Simulation summary

Experiment gives B6As (R-3m) a bulk modulus of 150 GPa (powder, 300 K, synchrotron X-ray diffraction in a diamond anvil cell).
Q: What does DFT-r2SCAN give for B6As (R-3m)?
A: The pressure dependence ∂νi/∂P of the highest-frequency vibration is 6.4 cm-1/GPa, the −d ln ω_max/d ln V is 1.19, the minimum of −∂ln ωi/∂ln V over modes with ωi ≥ 50 cm-1 is -0.01 and the elastic bulk modulus is 190 GPa.

Task: estimate the DFT-r2SCAN result for NiAs-type PtSb.
Answer: ωp 6.5 eV, RMS Fermi speed 0.86 ×10⁶ m/s, ω_log 8.0 meV, λ-weighted rms phonon frequency √⟨ω²⟩ 10 meV, EPC constant λ × second moment of the phonon energy ⟨ω²⟩ 68 meV² and energy below which phonons contribute 50% of the EPC constant λ 7.1 meV

Q: What does DFT-r2SCAN give for orthorhombic dysprosium orthoaluminate?
A: The root-mean-square displacement of Dy along one axis at 0 K is 0.030 Å, the root-mean-square displacement of Al along one axis at 0 K is 0.041 Å and the root-mean-square displacement of O along one axis at 0 K is 0.051 Å.

Q: What does HSE06 + spin-orbit coupling give for n-type conduction in orthorhombic potassium difluorophosphate (KPO2F2) (Pnma, No. 62)?
A: The thermoelectric power (TEP) at 600 K with doping of 1e+18 per cubic centimetre is -508 uV/K, the thermoelectric power (TEP) at 600 K with doping of 1e+19 per cubic centimetre is -312 uV/K and the thermoelectric power (TEP) at 600 K with doping of 1e+20 per cubic centimetre is -134 uV/K.

Task: estimate the r2SCAN + spin-orbit coupling result for rhombohedral Ag3YSe3 (R-3, No. 148) (remark: The undoped crystal's own electrons and holes change the coefficient by 10 μV/K or more up to 10¹⁸ per cm³ at 900 K, and the second set's often at heavier doping and lower temperature too. Those values hang on the gap, and on giving electrons and holes the same relaxation time. r2SCAN usually makes a gap too narrow. HSE06 gives these bands a gap of 1.49 eV).
Answer: σa/τ (undoped, 600 K) 0.00014 ×10¹⁸ per Ω m s, σa/τ (undoped, 900 K) 0.0080 ×10¹⁸ per Ω m s, ratio of c-axis electrical conductivity to relaxation time at 600 K without doping 0.00024 ×10¹⁸ per Ω m s and ratio of c-axis electrical conductivity to relaxation time at 900 K without doping 0.014 ×10¹⁸ per Ω m s

Task: estimate the HSE06 + spin-orbit coupling result for p-type carriers in orthorhombic BiLa3O4Se3 (Amm2, No. 38).
Answer: thermoelectric power (TEP) at room temperature with doping of 1e+18 per cubic centimetre 646 uV/K, thermoelectric power (TEP) at room temperature with doping of 1e+19 per cubic centimetre 449 uV/K, thermoelectric power (TEP) at room temperature with doping of 1e+20 per cubic centimetre 263 uV/K and thermoelectric power (TEP) at room temperature with doping of 1e+21 per cubic centimetre 95 uV/K

Task: estimate the DFT-r2SCAN result for InAlP2 (P-4m2) (remark: signs depend on the cell's orientation).
Answer: r51^ion -0.29 pm/V and r13^ion -0.48 pm/V

Q: What does r2SCAN + spin-orbit coupling give for electrons in BiPdSbO6 (P312) (remark: The undoped crystal's own electrons and holes change the coefficient by 10 μV/K or more up to 10¹⁸ per cm³ at 900 K, and the second set's often at heavier doping and lower temperature too. Those values hang on the gap, and on giving electrons and holes the same relaxation time. r2SCAN usually makes a gap too narrow. HSE06 gives these bands a gap of 1.62 eV)?
A: The peak thermoelectric power factor per relaxation time at room temperature is 3.7 ×10¹⁰ W/(m K² s), the peak thermoelectric power factor per relaxation time at 600 K is 15 ×10¹⁰ W/(m K² s) and the peak thermoelectric power factor per relaxation time at 900 K is 27 ×10¹⁰ W/(m K² s).